Crystal, Space group, Case, Functional, Calculated band-gap energy [eV], observed
HfPbO3, "P2_1/m, No. 11", "(010)-oriented surface, 8.6 Å film", GGA-PBEsol, 2.91, "bulk HfPbO3 (perovskite, Pbam): band gap = 3.4 eV (optical measurement)"
SrO3, "Aea2, No. 41", "(100)-oriented surface, 11.7 Å film", HSE, 4.34, -
Co2Ir4MoTa, "Pm, No. 6", -, HSE, 0.00, -
gamma-TaNO, -, -, PBE0@PBE, 4.16, "optical gap = 2.15 eV (roughly, at an unstated temperature)"
AgNi2Si, "P4/mmm, No. 123", -, HSE, 0.00, -
Tl2SeCl2Br4, I4/m, "(101) surface, 5.8 Å film", HSE, 2.80, -
In3PAs2, I-4m2, -, HSE, 0.69, "In3PAs2 (alloy, F-43m): band gap = 0.7 eV (0 K, transmission edge and photoluminescence)"
Ca3Au9Sn2, C2/m, "(010) surface, 10.4 Å film", r²SCAN, 0.00, -